DFT results

Within PBE0@PBE, spinel ZnIn2O4 is found to have a calculated minimum direct band gap of 3.771 eV.
As1 Fe2 La1 N1 in Cmcm (-1% biaxial strain in the (100) plane) was studied in MACE-MPA-0 (machine-learned potential), where its E(ε) − E(0) equals 1.255 meV atom⁻¹ and its direction-averaged in-plane stress σ_ip (positive for tension) equals -1.480 GPa.
B1 In1 Sb2 in P3m1 (at 6 GPa) was studied in PBE, where its average DOS within approximately ±0.2 eV of the Fermi level equals 0.456 states/eV per atom and its mean carrier speed at the Fermi energy equals 7.540 10⁵ m/s.
Within PET-OMat-S (machine-learned potential), TaMoCo4Ni2 in Amm2 (-0.8% biaxial strain in the (010) plane) is found to have an E(ε) − E(0) of 1.970 meV atom⁻¹ and a direction-averaged in-plane stress σ_ip (positive for tension) of -3.376 GPa.
Within LDA, Ta2VN3 in P-6 (-0.75% biaxial strain in the (0001) plane) is found to have an E(ε) − E(0) of 2.692 meV atom⁻¹ and a direction-averaged in-plane stress σ_ip (positive for tension) of -5.456 GPa.
Within WC, Hg in P6/mmm (+1.6% uniaxial strain along [0001]) is found to have a mean carrier speed at the Fermi energy of 10.01 10⁵ m/s.
epsilon-Ti2N in P42/mnm (-1% biaxial strain in the (001) plane) was studied in PBE, where its average DOS within approximately ±0.2 eV of the Fermi level equals 0.489 states/eV per atom, its E(ε) − E(0) equals 3.620 meV atom⁻¹ and its direction-averaged in-plane stress σ_ip (positive for tension) equals -4.576 GPa.
Ru2Si3 in Pbcn (+5.4% shear strain between [001] and [100]) was studied in PBE0@PBE, where its calculated band gap equals 1.70 eV. Measurements on unstrained Ru2Si3 (low-temperature, Pbcn) find a band gap of 0.7 eV (thermal gap, approximate).
Within mBJ, Ge1 Hf5 N8 in I-4 (-2.25% biaxial strain in the (001) plane) is found to have an electron band mass of 0.79 m₀.
KScHf2O6 (potassium scandium hafnium oxide) in C2/m was studied in MACE-MPA-0 (machine-learned potential), where its arithmetic mean of the Voigt and Reuss shear moduli equals 44.15 GPa, its polycrystalline Young's modulus (Hill) equals 114.3 GPa, its Poisson's ratio (Hill) equals 0.294, its polycrystalline P-wave velocity equals 5.239 km s⁻¹, its transverse acoustic velocity v_T in polycrystalline form equals 2.828 km s⁻¹ and its elastic-constant Debye temperature T_D equals 371.7 K.
Within MACE-MPA-0 (machine-learned potential), Tl2Na3Ag3Se4 (thallium sodium silver selenide) in Cm is found to have a softest optical mode frequency at q = 0 (negative if unstable) of 19.40 cm⁻¹.
Within PBE, the Au-Ni-Sn compound Au2Ni3Sn2 in C2/m (-0.75% uniaxial strain along [001]) is found to have an average DOS within approximately ±0.2 eV of the Fermi level of 0.683 states/eV per atom, an E(ε) − E(0) of 0.356 meV atom⁻¹ and a uniaxial stress (tension positive) of -0.749 GPa.
Within PET-OMat-S (machine-learned potential), orthorhombic PtSi (-1.2% biaxial strain in the (001) plane) is found to have an average volume per atom of 15.1 Å³ per atom. When unstrained PtSi (Pnma) is measured, the volume is 14.79 Å³/atom (diffraction).
the Cu-Au-Al compound Cu2AuAl in F-43m (on the lattice of Cu2AuSn) was studied in PBEsol (remark: without LO-TO splitting), where its highest optical phonon frequency at Γ equals 178 cm⁻¹.
Within HSE06, a two-dimensional crystal of B2 In1 N3 is found to have a calculated band gap of 4.40 eV.
the Fe-Co-Ni compound Fe3Co2Ni7 in Amm2 (+2% uniaxial strain along [001]) was studied in LDA, where its average DOS within approximately ±0.4 eV of the Fermi level equals 0.888 states/eV per atom, its spin polarization near the Fermi level equals -44.96 % and its largest local spin magnetic moment μ_spin equals 2.658 Bohr magnetons.
the Co-Ru-Al compound Co2Ru3Al5 in Cmmm was studied in PBEsol, where its heat of formation equals -0.62 eV/atom.
SnO2 (tin oxide) in P3121 was studied in PBE, where its calculated minimum direct band gap equals 1.882 eV. Experimentally, SnO2 (P42/mnm) has a band gap of 3.5 eV (n-type electrode).
Within PBEsol, Ga1 P4 Sb3 in Cm (on the lattice of In3GaP4) is found to have a calculated band gap of 0.00 eV.
Ba3SrNb2O9 (barium strontium niobium oxide) in P-3m1 was studied in PBE, where its calculated minimum direct band gap equals 2.967 eV.
Within TPSS, TaWSi4 (tantalum tungsten silicide) in C2/m (+3% uniaxial strain along [100]) is found to have an average DOS within approximately ±0.2 eV of the Fermi level of 0.252 states/eV per atom.
Within r2SCAN, SnGe in Imm2 (-1% uniaxial strain along [010]) is found to have an average DOS within approximately ±0.2 eV of the Fermi level of 0.059 states/eV per atom, an E(ε) − E(0) of 0.871 meV atom⁻¹ and a uniaxial stress (tension positive) of -0.904 GPa.
Within SCAN, Hg5 S4 Se1 in Immm (remark: doubtful) is found to have an average DOS within approximately ±0.2 eV of the Fermi level of 0.377 states/eV per atom.
Within PBEsol, Ga3 P1 Sb2 in Imm2 is found to have a heat of formation of -0.18 eV/atom.